First-principles data

Compound, Symmetry, Case, Functional, Remark, Result, expt.
Ge1 Se6 Sn2, -, "2D form, +6% biaxial strain in its plane", DFT (PBEsol), -, E_vac − E_VBM 6.3 eV, -
LiNiVO4 (lithium nickel vanadate), Imma, -, PBE+U, -, largest on-site spin moment 1.770 μ_B, -
ordered W0.75Mo0.25O3, I4mm, "+2.4% biaxial strain in the (001) plane, other dimensions held", DFT (PBEsol), doubtful: the gap is so narrow that the bands may be inverted, average electron effective mass 0.23 m0, -
Ni3 Pd1, P4/mmm, -, PET-OMat-S (machine-learned potential), -, frequency of the lowest Γ-point optical mode (negative values denote imaginary frequencies) 121.4 1/cm, -
N6 Nb1 Ta4 V1, P-6, -, DFT (r2SCAN), -, "near-Fermi-level density of states (DOS, window half-width ≈ 0.4 eV) 0.165 states/eV per atom", -
InTe (indium monotelluride), -, "2D form, +1% biaxial strain in its plane", PW91, -, elastic strain energy 0.816 meV atom⁻¹; mean in-plane stress (σ_xx + σ_yy)/2 (negative in compression) 0.512 N/m, -
wurtzite boron phosphide, P6_3mc, -1% biaxial strain in the (0001) plane, GFN1-xTB (tight binding), -, average volume per atom 12 Å³ per atom, unstrained BP (F-43m): volume 11.68 Å³/atom (diffraction)
Na1 Nb1 S1 Se1, P-6m2, -, DFT (PBE), doubtful: it includes the strain energy of another functional's geometry, formation energy -1.1 eV atom⁻¹, -
Ge1 In1 Sc1 Se4, I-4m2, -, DFT (PBEsol), doubtful, "near-Fermi-level density of states (DOS, window half-width ≈ 0.2 eV) 0.213 states/eV per atom", -
SnSi3Ge4, Cm, "+1.6% biaxial strain in the (001) plane, other dimensions held", GFN1-xTB (tight binding), doubtful: the gap is so narrow that the bands may be crossed or inverted, calculated minimum direct band gap 0.148 eV, -
C2 Hf1 Nb1, P4/mmm, -, PET-OMAD-S (machine-learned potential), -, stiffness matrix element C44 123.4 GPa; Voigt-Reuss-Hill Poisson ratio ν_VRH 0.239; longitudinal sound velocity v_l (polycrystalline) 6.639 km/s; transverse elastic wave velocity in the polycrystal 3.885 km/s; Θ_D (elastic) 567.1 K, -
Au1 Cd1 Cu1 La1, F-43m, at 6 GPa, vdW-DF-cx, -, "near-Fermi-level density of states (DOS, window half-width ≈ 0.2 eV) 0.836 states/eV per atom; mean Fermi velocity ⟨v_F⟩ 4.703 10⁵ m/s", -
Mn2ZrSnO6, R3, -, MACE-MPA-0 (machine-learned potential), -, stiffness matrix element C44 63.17 GPa; Voigt-Reuss-Hill Poisson ratio ν_VRH 0.332; longitudinal sound velocity v_l (polycrystalline) 6.821 km/s; transverse elastic wave velocity in the polycrystal 3.420 km/s; Θ_D (elastic) 488.4 K, -
Li5 O1 Sb1, F-43m, on the lattice of Li5BiO, PBE+D3, -, calculated energy gap 0.7 eV, -
ordered Sn0.25Si0.75, R3m, +3% uniaxial strain along [0001], RPBE, -, "elastic strain energy 9.263 meV atom⁻¹; uniaxial stress (+ tensile, − compressive) 3.942 GPa", -
β-gallium oxide, -, +3% uniaxial strain along [010], DFT (PBE), -, calculated minimum direct band gap 2.075 eV, "unstrained Ga2O3 (β, C2/m): smallest direct gap 4.9 eV (ARPES)"
Ir, Im-3m, -, CHGNet 0.3.0 (machine-learned potential), -, E − E_fcc 105.5 meV atom⁻¹, -
Pb1 Pd2 Y2, P4/mbm, +0.5% uniaxial strain along [001], DFT (r2SCAN), -, average volume per atom 23 Å³ per atom, unstrained Pb1 Pd2 Y2 (P4/mbm): volume 21.95 Å³/atom (diffraction)
Si5C3Ge2, Imm2, -, GFN1-xTB (tight binding), doubtful: it relaxed to a cell whose proportions differ from the given one's by over 8%, "near-Fermi-level density of states (DOS, window half-width ≈ 0.2 eV) 0.250 states/eV per atom", -
Ag1 Pd3, Cmmm, -, DFT (PBE), -, average volume per atom 16 Å³ per atom, -
ordered Ga0.6Al0.4Sb, I-4m2, -, DFT (PBE), -, average volume per atom 30 Å³ per atom, -
Ge1 O8 Si1 Zr2, I-4, +2% biaxial strain in the (100) plane, HSE06@PBE, -, calculated energy gap 5.8 eV, -
1T-platinum disulfide, P-3m1, -, GW (G0W0@PBE), -, calculated minimum direct band gap 1.462 eV, -
orthorhombic BaCl2, Pnma, -, r²SCAN+D3(BJ), -, average volume per atom 29 Å³ per atom, volume 29.24 Å³/atom (diffraction)
TaReTe4, P-6m2, -, optB88-vdW, -, formation energy 0.0 eV atom⁻¹, -
Al1 Ga1 Se8 V2, C2, +0.75% biaxial strain in the (001) plane, PBE0+D3(BJ)-ATM, -, calculated minimum direct band gap 1.619 eV, -
Ag2InGaS4, I-4, -, HSE06@PBE, -, calculated energy gap 1.7 eV, -
B2 Ca2 Mn1 O6, P2_1/c, -, PBE+U, -, largest on-site spin moment 4.620 μ_B, -
Mo1 S1 Te1, R3m, -, PBE+D3(BJ), -, calculated energy gap 0.3 eV, -
C (carbon), -, "2D form, -1% biaxial strain in its plane", DFT (r2SCAN), -, vacuum work function 4.2 eV, -
cubic Ca3PCl3, -, +3.6% shear strain between [110] and [001], DFT (PBEsol), -, average nearest-neighbor distance ⟨d_NN⟩ 2.813 angstrom; shortest Cl–neighbor distance in the first coordination shell 2.813 angstrom; maximum first-shell bond length around chlorine 2.813 angstrom, -
open-framework silicon (Si24), Cmcm, at 4 GPa, PET-MAD-S 1.6 (machine-learned potential), -, average volume per atom 21 Å³ per atom, "Si (Fd-3m) at ambient pressure: volume 20.02 Å³/atom (298 K, diffraction)"